Simulation summary

Cu3AsS4 (Pmm2) by r2SCAN -> mean atomic volume 18.3 Å³ per atom; vs experiment: Cu3AsS4 (Pmn21): volume = 18.46 Å³/atom (diffraction)
triclinic InSeCl7 (P1) by HSE06+D3 -> cell length a 6.578 Å, lattice constant b 8.513 Å, lattice parameter c 10.18 Å, density 2.668 g cm⁻³, average nearest-neighbor distance 2.264 Å, minimum first-shell distance around In 2.325 Å